Simulation summary

1T-PtS₂ (space group P3̄m1), Pd-for-Pt substitution, 1 of 9 replaced | LDA | calculated widest gap near the Fermi level 0.328 eV | calculated gap between filled and empty levels 0.328 eV [expt.: undoped PtS2 (P-3m1): band gap = 0.95 eV (layer-type structure)]
Ca₂N₂Sr (space group P3̄m1), (112̄0) slab, slab thickness = 5.9 Å | PET-OMat-S (machine-learned potential) | surface energy 1.00 J/m²
Cs2Li2TiO4 (space group P-1), neutral Li vacancy (4-fold site), 36-atom cell | DD-r2SCANH | calculated widest gap near the Fermi level 4.779 eV | calculated gap between filled and empty levels 2.050 eV | net spin moment of the cell 1 μB | largest spin moment on one atom 0.678 μB
ordered Ga₀.₅Al₀.₅P₀.₂₅Sb₀.₇₅ (space group Pmm2) | GAM | volume 28.2 Å³ per atom
FeGa₃Sc₄ (space group P4/mmm) | PBEsol | bulk modulus 96 GPa
AsCaLaSe (space group R3m), (112̄0) slab, slab thickness = 6.4 Å | BEEF-vdW | ionization potential 3.78 eV
CoFeNiPt (space group I4̄m2), (100) slab, slab thickness = 7.3 Å | r2SCAN | mean distance to the nearest neighbour 2.485 Å | distance between the film's outermost nuclei 5.532 Å | shortest distance between two atoms 2.429 Å
pyrite-type GeN₂ (space group Pa3̄), C-for-N substitution, 1 of 16 replaced | mBEEF (remark: doubtful: it includes the strain energy of another functional's geometry) | substitution energy 1.37 eV
C₂InPTa₄ (space group P6̄m2), Nb-for-Ta substitution (site 1 of 2), 1 of 16 replaced | OFR2 (remark: doubtful: it includes the strain energy of another functional's geometry) | substitution energy -0.20 eV
Ag₂Pt₃ (space group I4/mmm), (110) slab, slab thickness = 5.9 Å | r2SCAN+D3(BJ)+SOC | work function 5.01 eV
Al₂Fe₃Si₃ (space group P1̄), Ta-for-Fe substitution (12-fold site), 1 of 12 replaced | PBEsol | net spin moment of the cell 1 μB | largest spin moment on one atom 0.419 μB
VPt8 (space group I4/mmm), (110) surface, 5.9 Å film | WC (remark: doubtful: it includes the strain energy of another functional's geometry) | surface energy 2.23 J/m²
MoNb₂S₈Sn (space group P3m1), neutral S vacancy (site 1 of 8), 36-atom cell, chemical potentials of the pure elements | rVV10 | formation energy 2.38 eV
Al₃Ge₂NiSr₃ (space group P31m), neutral Ge vacancy, 27 atoms/cell | rev-vdW-DF2 | density of states within about 0.4 eV of the Fermi level 0.452 states/eV per atom
MnO₆PbTe (space group P312), (112̄0) slab, slab thickness = 5.1 Å | r2SCAN (remark: not the ground state) | surface energy 1.09 J/m²
Mo₆Nb₂W₃ (space group C2/m), (110) slab, slab thickness = 8.8 Å | PET-OMAD-S (machine-learned potential) | surface energy 3.13 J/m²
BiBrMgS₂ (space group C2/m), (100) slab, slab thickness = 6.3 Å | vdW-DF-C09 | ionization potential 5.21 eV
B₂V₃ (space group P4/mbm) | HSE06 | density of states within about 0.4 eV of the Fermi level 0.259 states/eV per atom
Ba₃O₈Sr₃Zr (space group C2/m) | SevenNet-l3i5 (machine-learned potential) | shear modulus (Hill average) 43.19 GPa | Young's modulus (Hill average) 109.1 GPa | highest zone-centre vibration of the computed cell 531.0 cm⁻¹ | energy of mixing from Sr6ZrO8 and Ba6ZrO8 in the Fm-3m structure 34.95 meV/atom | Poisson's ratio (Hill average) 0.263 | longitudinal speed of sound in a polycrystal 5.186 km/s
As₂CuY (space group I4/mmm), (100) slab, slab thickness = 7.7 Å | GAM (remark: doubtful: it includes the strain energy of another functional's geometry) | surface energy 0.78 J/m²
Cd₂Th (space group P6/mmm), In-for-Cd substitution, x_In = 8.33% | PBEsol | density of states within about 0.4 eV of the Fermi level 0.735 states/eV per atom
L12 Rh₃Ti, Zr-for-Ti substitution, x_Zr = 12.5% | r2SCAN | density of states within about 0.4 eV of the Fermi level 0.833 states/eV per atom
NaCl-type NTh | PET-OMat-S (machine-learned potential) | volume 17.3 Å³ per atom [expt.: volume = 17.07 Å³/atom (diffraction)]
Eu₂O₆S (space group C2/c), neutral O vacancy (site 3 of 3), 36 atoms/cell | HISS | net spin moment of the cell 50 μB | largest spin moment on one atom 6.370 μB